Computed values

According to GGA-PBE, TaTi2Co8Ni (space group Pmm2) has a net spin moment of 0.51 μB/atom. At the LDA+U level, spinel manganese(IV) oxide (opposite spins on successive (001) layers) shows a net spin moment of 0.00 μB/atom. At the r²SCAN level, perovskite-type GdRh3B (uniaxial [001] strain of -3.6%) shows a net spin moment of 1.28 μB/atom. Experiment gives unstrained GdRh3B (cubic perovskite, Pm-3m) a saturation moment per atom of 1.374 μB (ceramic, 2 K, isothermal magnetisation). According to GGA-PBEsol, orthorhombic CrFeCoNi (space group Pmm2) has a net spin moment of 0.59 μB/atom. As measured, Fe0.25Co0.25Ni0.25Cr0.25 (alloy, Fm-3m) has a saturation moment per atom of 0.24 μB (5 K, SQUID magnetometry). At the GGA-PBE level, orthorhombic Sr2V2Ir4Ge3 (space group Cmcm) shows a net spin moment of 0.00 μB/atom. According to PW91, cubic nickel (space group Fm-3m) (remark: doubtful) has a net spin moment of 0.60 μB/atom. When it is measured, the saturation moment per atom is 0.6 μB (bulk value). According to WC, tetragonal PdNi9Al2 (space group P4/mmm) (-3% isotropic strain within the (001) plane) (remark: doubtful) has a net spin moment of 0.22 μB/atom. According to GGA-PBEsol, tetragonal Mn6CuAl (space group P4/mmm) (remark: doubtful) has a net spin moment of 0.85 μB/atom. According to GGA-PBEsol, a sheet of BiVBr6 (+3% uniaxial strain along a shortest lattice vector) has a net spin moment of 0.25 μB/atom. At the GGA-PBE level, MnFePtNi9 (space group Amm2) (+4.5% uniaxial strain along [100]) shows a net spin moment of 0.99 μB/atom. At the GGA-PBE level, monoclinic Ti4NiCu3Al4 (space group Pm) (+1.5% isotropic strain within the (001) plane) shows a net spin moment of 0.35 μB/atom. At the LDA level, trigonal Co2Ni2SiGe (space group P3m1) shows a net spin moment of 0.00 μB/atom. At the PBE+U level, tetragonal LuMn2O4 (space group I41/a) shows a net spin moment of 0.00 μB/atom. At the LDA level, FePb2TaO6 (space group C2/m) shows a net spin moment of 0.49 μB/atom. At the LDA level, hexagonal ferrous telluride (space group P63/mmc) (uniaxial [0001] strain of -1%) shows a net spin moment of 0.97 μB/atom. At the GGA-PBE level, cubic iron diindium tetrasulfide (space group Fd-3m) (opposite spins on successive (001) layers) shows a net spin moment of 0.00 μB/atom.